First-principles data

L12 AuAg<sub>3</sub> (space group Pm-3m, No. 221)
functional: GGA-PBEsol
remark: doubtful
mean Fermi speed: 10.47 10⁵ m/s

γ-germanium(IV) nitride, +1.5% biaxial strain in the (001) plane, other dimensions held
functional: PET-MAD-S 1.6 (machine-learned potential)
remark: without LO-TO splitting
top zone-centre optical mode: 812 cm^-1
measured: unstrained Ge3N4 (Fd-3m): highest zone-centre phonon 856 cm⁻¹ (powder, Raman spectroscopy)

rhombohedral InYN<sub>2</sub> (space group R-3m, No. 166)
functional: GGA-PBE
Debye temperature from elastic constants: 458.6 K

tetragonal Ba<sub>2</sub>CaWO<sub>6</sub> (barium calcium tungsten oxide) (space group I4/m, No. 87), -1.2% biaxial strain in the (110) plane
functional: PET-OMAD-S (machine-learned potential)
V/N: 14.4 Å^3/atom
measured: unstrained Ba2CaWO6 (I4/m): volume 14.81 Å³/atom (diffraction)

cubic AuNi<sub>3</sub> (space group Pm-3m, No. 221)
functional: GGA-PBEsol
V/N: 12.0 Å^3/atom

BiSb<sub>5</sub>Se<sub>3</sub>Te<sub>6</sub>, isolated sheet, -0.75% uniaxial strain along a shortest lattice vector
functional: GGA-PBEsol
lattice parameter a: 4.143 angstrom
unit-cell edge length b: 21.77 angstrom
mean nearest-neighbour (NN) spacing: 2.968 angstrom
thickness excluding van der Waals radii: 7.129 angstrom
shortest Se–neighbor distance in the first coordination shell: 2.982 angstrom
distance from selenium to the furthest atom in its first coordination sphere: 3.039 angstrom

rhombohedral HfZrO<sub>4</sub> (hafnium zirconate) (space group R-3m, No. 166), on the lattice of HfTiO4
functional: TPSS
hole effective mass (harmonic mean over directions): 0.691 m_e

cubic Pt<sub>7</sub>Li (space group Fm-3m, No. 225)
functional: LAK
remark: doubtful: it includes the strain energy of another functional's geometry
E<sub>form</sub>: -0.20 eV/atom

orthorhombic Pt<sub>3</sub>B (space group Pnma, No. 62), on the lattice of Ni3B
functional: GGA-PBEsol
density of states within about 0.4 eV of the Fermi energy: 0.385 states/eV per atom

rhombohedral ZnPbTe<sub>2</sub> (space group R-3m, No. 166), on the lattice of PbCdTe2
functional: WC
mean Fermi speed: 4.873 10⁵ m/s

fcc nickel, +0.8% uniaxial strain along [001]
functional: GGA-PBEsol
net spin moment: 0.62 μ_B/atom
measured: unstrained Ni (Fm-3m): saturation moment per atom 0.62 μB (0 K)

trigonal Ga<sub>2</sub>NP (space group P3m1, No. 156)
functional: PBE+D3(BJ)
V/N: 14.7 Å^3/atom